DFT results

At the PET-OMAD-S+D3(BJ) (machine-learned potential) level, beta-H2CdO2 (ε_biax = +2% in the (0001) plane) shows a volume per atom of 9.6 Å3/atom. Experiment gives unstrained H2CdO2 (Cm) a volume of 9.85 Å³/atom (diffraction). At the EAM (force field) level, Pd in Fm-3m (+2.25% biaxial strain in the (001) plane) shows a volume per atom of 14.9 Å3/atom. In experiments on unstrained Pd (Fm-3m), the volume is 14.75 Å³/atom (diffraction). At the PET-MAD-S 1.6 (machine-learned potential) level, LiPGeO4 in I-4 shows a volume per atom of 13.5 Å3/atom. According to PW91, B2 RuAl has a volume per atom of 13.6 Å3/atom. Measurements on it find a volume of 13.39 Å³/atom (diffraction). According to PBEsol, Mo1 Ru1 Ti2 in P4/mmm, No. 123 has a volume per atom of 14.7 Å3/atom. According to PET-OMAD-S (machine-learned potential), B1 SrSe has a volume per atom of 29.7 Å3/atom. In the lab, it shows a volume of 30.23 Å³/atom (diffraction). At the PW91 level, Al in Fm-3m shows a volume per atom of 16.6 Å3/atom. In the lab, Al (Fm-3m) shows a volume of 16.60 Å³/atom (diffraction). At the rigid-ion Morse (force field) level, ZnAl2O4 spinel in Fd-3m (+0.8% uniaxial strain along [001]) shows a volume per atom of 9.3 Å3/atom. Experiment gives unstrained ZnAl2O4 (Fd-3m) a volume of 9.44 Å³/atom (diffraction). According to LDA, ordered Cs0.75Na0.25Cl in Pm-3m, No. 221 has a volume per atom of 35.4 Å3/atom. At the PBE level, ordered AlSb0.5P0.5 in P-4m2, No. 115 shows a volume per atom of 25.2 Å3/atom. At the PET-OMat-S (machine-learned potential) level, ordered Mg0.5Zn0.5S0.5Se0.5 in P3m1, No. 156 (ε_biax = -1% in the (0001) plane) shows a volume per atom of 23.1 Å3/atom. According to PBE, gray antimony (Sb) (ε_biax = +1% in the (0001) plane) has a volume per atom of 32.8 Å3/atom. In the lab, unstrained Sb (R-3m) shows a volume of 30.21 Å³/atom (299 K, diffraction). According to PBEsol, C2 Hf1 Si1 in P3m1, No. 156 has a volume per atom of 13.0 Å3/atom. According to LDA, Ca1 Cu2 Si2 in I4/mmm, No. 139 has a volume per atom of 15.3 Å3/atom. Measurements on Ca1 Cu2 Si2 (I4/mmm) find a volume of 16.32 Å³/atom (diffraction). According to r²SCAN, ZnO in F-43m (-1.2% uniaxial strain along [110]) has a volume per atom of 11.7 Å3/atom. In the lab, unstrained ZnO (P63mc) shows a volume of 11.90 Å³/atom (293 K, diffraction). At the PET-OMAD-S (machine-learned potential) level, C15 HfW2 (-1% uniaxial deformation along [111]) shows a volume per atom of 17.8 Å3/atom. In experiments on unstrained HfW2 (Fd-3m), the volume is 18.28 Å³/atom (diffraction). According to PBEsol, B2 N1 P1 in P-4m2, No. 115 (+1% uniaxial deformation along [001]) has a volume per atom of 8.7 Å3/atom. At the LDA level, hexagonal La2O3 in P-3m1 (at 8 GPa) shows a volume per atom of 14.7 Å3/atom. When La2O3 (Ia-3) at ambient pressure is measured, the volume is 18.62 Å³/atom (diffraction). At the PBE level, Al1 Cu1 in Pmmn, No. 59 shows a volume per atom of 13.7 Å3/atom. As measured, Al1 Cu1 (C2/m) has a volume of 14.03 Å³/atom (diffraction). According to AM05, NbP in I41md has a volume per atom of 15.5 Å3/atom. At the PBEsol level, MoP in P-6m2 (at 8 GPa) shows a volume per atom of 13.7 Å3/atom. Measurements on MoP (P-6m2) at ambient pressure find a volume of 14.35 Å³/atom (diffraction). According to PBEsol, Ga1 In2 P1 Sb2 in I-4m2, No. 119 has a volume per atom of 29.4 Å3/atom. According to PBEsol, Li2 Pd1 Sb1 in F-43m, No. 216 has a volume per atom of 15.6 Å3/atom. At the PET-OMAD-S (machine-learned potential) level, ordered LiI0.75Br0.25 in Pm-3m, No. 221 shows a volume per atom of 24.3 Å3/atom. At the PBE level, ordered CdS0.5Te0.5 in R-3m, No. 166 shows a volume per atom of 24.7 Å3/atom. According to PBE, K2 Te1 in Fm-3m, No. 225 has a volume per atom of 46.4 Å3/atom. In the lab, it shows a volume of 45.15 Å³/atom (diffraction). At the PBEsol level, half-Heusler YNiBi in F-43m, No. 216 shows a volume per atom of 21.7 Å3/atom. According to PBE, AlB2-type NbB2 in P6/mmm (+1% biaxial strain in the (11-20) plane) has a volume per atom of 9.5 Å3/atom. At the PBEsol level, ordered In0.5Ga0.5N in R-3m, No. 166 shows a volume per atom of 11.0 Å3/atom. At the PET-MAD-S 1.6 (machine-learned potential) level, zinc-blende CdS in F-43m (-2.25% biaxial strain in the (111) plane) shows a volume per atom of 24.8 Å3/atom. Experimentally, unstrained CdS (F-43m) has a volume of 24.81 Å³/atom (diffraction). At the PBE level, Ca1 Ge1 in Cmcm, No. 63 shows a volume per atom of 25.0 Å3/atom. At the PBEsol level, zinc-blende CdTe in F-43m (-2.4% biaxial strain in the (001) plane) shows a volume per atom of 33.6 Å3/atom. When unstrained CdTe (F-43m) is measured, the volume is 34.01 Å³/atom (diffraction).